First-principles data

Q: What does G0W0 from r²SCAN give for vacancy-ordered double perovskite cesium hafnium bromide (space group Fm-3m, #225)?
A: The G0W0-corrected r2SCAN minimum direct band gap is 5.80 eV and the energy of the minimum direct gap above Eg in r²SCAN-based G₀W₀ is 0.02 eV.

Task: estimate the r2SCAN result for the Hf-Co-In compound Hf₅CoIn₃ (space group I4mm, #107).
Answer: magnetic moment per atom 0.1 μ_B/atom

Task: estimate the r²SCAN+rVV10 result for SrAlSiH (space group P3m1, #156).
Answer: magnetic moment per atom 0.0 μ_B/atom

Q: What does PBE give for Li4Mn2As3 (space group I4/mmm)?
A: The formation energy from the elements is -0.5 eV/atom.

Q: What does r2SCAN give for the radium yttrium manganese oxide RaYMn₂O₆ (space group Pmc2₁, #26)?
A: The highest magnetic moment on any atom is 2.98 μB, the spontaneous magnetization is 0.69 T, the spin polarization ratio at the Fermi energy (absolute value) is 100 % and the FM stabilisation energy against the most favourable competing order is 24 meV per magnetic atom.

Q: What does spin-polarised G0W0 from HSE06 give for the cadmium nickel fluoride CdNiF₄ (space group P2/c, #13) (start: HSE06)?
A: The separation between the conduction band edge and the lowest unoccupied d level in G₀W₀ starting from HSE06 is 2.01 eV.

Q: What does r2SCAN give for the sodium thallium oxide Na₅TlO₄ (space group Pnc2, #30)?
A: The density is 4.34 g/cm^3, the E_compound − E_competing phases is 26 meV atom⁻¹ and the cohesive energy of the solid is 3.20 eV/atom.

Q: What does r2SCAN give for AlSbF₆ (space group R-3, #148)?
A: The cell volume per atom is 14 Å³/atom.

Q: What does r²SCAN+rVV10 give for PbThF6 (space group P321)?
A: The computed bandgap is 4.8 eV.

Q: What does r2SCAN give for the Mn-Pd-Au compound Mn₄PdAu (space group P4/mmm, #123)?
A: The formation energy from the elements is -0.3 eV/atom.

Q: What does r²SCAN+D4 give for GaGeBr₅ (space group P-1, #2)?
A: The cell volume per atom is 32 Å³/atom.

Q: What does r2SCAN give for the cobalt manganese titanium oxide Co₂Mn₃TiO₈ (space group C2/m, #12)?
A: The magnetic moment per atom is 0.5 μ_B/atom.

Task: estimate the r2SCAN result for LaRuGeH (space group P4/nmm).
Answer: formation energy from the elements -0.8 eV/atom

Q: What does r2SCAN give for the lithium silver iridium oxide Li₂Ag₂IrO₄ (space group P4₂/m, #84)?
A: The magnetic moment per atom is 0.0 μ_B/atom.

Task: estimate the r²SCAN+U result for scheelite gadolinium chromate(V) (element: Li).
Answer: mean binding energy of lithium atoms occupying interstitial voids 2.47 eV/atom, average Li intercalation voltage 2.47 V, relative volume change on filling with lithium 19.0 % and energy above the convex hull of competing phases when fully loaded with lithium 104 meV atom⁻¹

Task: estimate the r2SCAN result for the cesium manganese iron antimonide Cs₂Mn₃FeSb₄ (space group Cmme, #67).
Answer: cell volume per atom 31 Å³/atom

Q: What does HSE06 give for Zr₂ON₂ (space group Fddd, #70)?
A: The computed bandgap is 2.3 eV.

Q: What does PBE give for the Sc-V-Co-Be compound ScVCo₄Be₂ (space group R-3m, #166)?
A: The magnetic moment per atom is 0.0 μ_B/atom.

Q: What does r2SCAN give for the titanium cobalt phosphide TiCoP (space group Pnma, #62)?
A: The cell volume per atom is 12 Å³/atom.

Q: What does r2SCAN give for the rubidium thulium sulfide Rb₃TmS₃ (space group C2/m, #12) (remark: 4f moments left out)?
A: The magnetic moment per atom is 0.0 μ_B/atom.

Task: estimate the PBE result for A-site-ordered perovskite CaCu₃Mn₄O₁₂.
Answer: cell volume per atom 10 Å³/atom
In experiments on it, the volume is 9.49 Å³/atom (diffraction).

Task: estimate the r2SCAN result for ordered PtCd₃.₅Zn₀.₅ (space group R-3m, #166).
Answer: magnetic moment per atom 0.0 μ_B/atom

Q: What does r2SCAN give for the rubidium chromium manganese phosphide Rb₃CrMn₂P₃ (space group Cmme, #67)?
A: The density is 3.80 g/cm^3, the E_compound − E_competing phases is 20 meV atom⁻¹, the cohesive energy of the solid is 3.05 eV/atom and the electronic density of states at the Fermi level N(EF) is 0.10 per eV per atom.

Task: estimate the HSE06 result for LiRhTiO4 (space group Imma).
Answer: computed bandgap 2.8 eV

Q: What does HSE06 give for the potassium lithium titanium sulfide KLiTiS₃ (space group C2/c, #15)?
A: The computed bandgap is 2.0 eV.

Task: estimate the r²SCAN+rVV10 result for La4O4Te3I4 (space group P2).
Answer: density 5.16 g/cm^3, E_compound − E_competing phases 55 meV atom⁻¹ and cohesive energy of the solid 5.20 eV/atom

Q: What does DFT (HSE06) give for BeFe2(SO4)F4 (space group Amm2) (start: HSE06)?
A: The HSE06 starting-point band gap for G0W0 is 4.15 eV.

Task: estimate the r2SCAN result for the Sm-Cu-Sn compound SmCu₅Sn (space group Pnma, #62).
Answer: density 9.01 g/cm^3, E_compound − E_competing phases 24 meV atom⁻¹ and electronic density of states at the Fermi level N(EF) 0.23 per eV per atom

Task: estimate the PBE force theorem, mean field result for the barium iron copper arsenide BaFeCu₂As₂ (space group Cmcm, #63) (transition: Néel).
Answer: mean-field Néel temperature from the magnetic force theorem 541 K

Task: estimate the r²SCAN+rVV10 result for the rubidium indium sulfide Rb₃InS₃ (space group C2/m, #12).
Answer: density 3.34 g/cm^3, E_compound − E_competing phases -36 meV atom⁻¹ and cohesive energy of the solid 3.33 eV/atom

Task: estimate the PBE result for the Ti-Ta-Ru compound Ti₃Ta₅Ru₈ (space group Pm-3m, #221).
Answer: cell volume per atom 15 Å³/atom

Task: estimate the DD-r²SCANH with spin-orbit coupling result for Cs₂SnO₂Se (space group Cmcm, #63).
Answer: energy by which the lowest direct gap exceeds the band gap with the DD-r2SCANH functional 0.00 eV